Task: estimate the Stillinger-Weber (force field) result for Cd2Zn2Se3S (space group Fmm2).
Answer: bulk modulus B 65 GPa

Task: estimate the PET-OMat-S (machine-learned potential) result for AlB3As4 (space group P-43m).
Answer: bulk modulus B 104 GPa

In the lab, NaH (Fm-3m) shows a bulk modulus of 19.4 GPa (powder, high-pressure X-ray diffraction).
Q: What does r²SCAN+D4 give for NaH (space group Fm-3m)?
A: The bulk modulus B is 25 GPa.

Q: What does MACE-MPA-0 (machine-learned potential) give for Na2Ba6BiSbO12 (space group R-3)?
A: The bulk modulus B is 72 GPa.

Task: estimate the SevenNet-l3i5 (machine-learned potential) result for Sb4SeS2Te3 (space group Cm).
Answer: bulk modulus B 11 GPa

Task: estimate the PET-OMAD-S (machine-learned potential) result for Ti2NP (space group R-3m).
Answer: bulk modulus B 191 GPa

Q: What does PET-OMAD-S (machine-learned potential) give for ScNbSi2 (space group Pmc21)?
A: The bulk modulus B is 138 GPa.

Task: estimate the GGA-PBE result for Y4P3N (space group Pm-3m).
Answer: bulk modulus B 93 GPa

As measured, AlP (F-43m) has a bulk modulus of 95 GPa.
Q: What does WC give for zinc-blende AlP (space group F-43m)?
A: The bulk modulus B is 84 GPa.

Q: What does PET-OMat-S (machine-learned potential) give for Li3Mo2AlO6 (space group C2/m)?
A: The bulk modulus B is 93 GPa.

Task: estimate the PET-MAD-S 1.6 (machine-learned potential) result for NbGe2 (space group P6222).
Answer: bulk modulus B 138 GPa

Q: What does PET-OMat-S (machine-learned potential) give for TaW3 (space group Cmmm)?
A: The bulk modulus B is 267 GPa.

Q: What does PET-OMat-S (machine-learned potential) give for Hf3Ti3Cr2N8 (space group Immm)?
A: The bulk modulus B is 247 GPa.

Task: estimate the MACE-MPA-0 (machine-learned potential) result for Ga2Al2PNSb2 (space group P2).
Answer: bulk modulus B 63 GPa

Q: What does GGA-PBEsol give for Fe3Cu (space group Pm-3m)?
A: The bulk modulus B is 173 GPa.

Task: estimate the r²SCAN result for ZrOTe (space group P213).
Answer: bulk modulus B 117 GPa

Task: estimate the GFN1-xTB (tight binding) result for In2Ga2P3As (space group Cmm2).
Answer: bulk modulus B 70 GPa

Q: What does GFN1-xTB (tight binding) give for SnSi7C8 (space group Cm)?
A: The bulk modulus B is 198 GPa.

Q: What does PBE+D3(BJ) give for Se5S (space group C2)?
A: The bulk modulus B is 25 GPa.

Q: What does GGA-PBEsol give for Ti2N2O (space group Cc)?
A: The bulk modulus B is 232 GPa.

Q: What does PET-OMat-S+D3(BJ) (machine-learned potential) give for Sb4Se3S3 (space group P2/m)?
A: The bulk modulus B is 36 GPa.

Task: estimate the MACE-MPA-0 (machine-learned potential) result for YSc5N6 (space group C2/m).
Answer: bulk modulus B 179 GPa

Q: What does SevenNet-0 (machine-learned potential) give for Bi2ScTiO6 (space group R3)?
A: The bulk modulus B is 98 GPa.

Q: What does MACE-MPA-0 (machine-learned potential) give for SnGeSi2O8 (space group C2)?
A: The bulk modulus B is 18 GPa.

Task: estimate the MACE-MPA-0 (machine-learned potential) result for CaMgMn3O8 (space group Cm).
Answer: bulk modulus B 119 GPa

Q: What does MACE-MPA-0 (machine-learned potential) give for CdMgZn2O4 (space group Pm)?
A: The bulk modulus B is 108 GPa.

Q: What does GGA-PBE give for InAl2AsSb2 (space group Cm)?
A: The bulk modulus B is 49 GPa.

Q: What does PET-OMAD-S (machine-learned potential) give for Pt2STe (space group P21/m)?
A: The bulk modulus B is 74 GPa.

Q: What does GGA-PBEsol give for ZrTiVN3 (space group P3m1)?
A: The bulk modulus B is 293 GPa.

Q: What does GGA-PBE give for PtNi3Ge2Si2 (space group Amm2)?
A: The bulk modulus B is 151 GPa.

Task: estimate the GGA-PBEsol result for Ag3NbTeS3 (space group R3m).
Answer: bulk modulus B 28 GPa

Q: What does GGA-PBE give for KLuF4 (space group R-3m)?
A: The bulk modulus B is 53 GPa.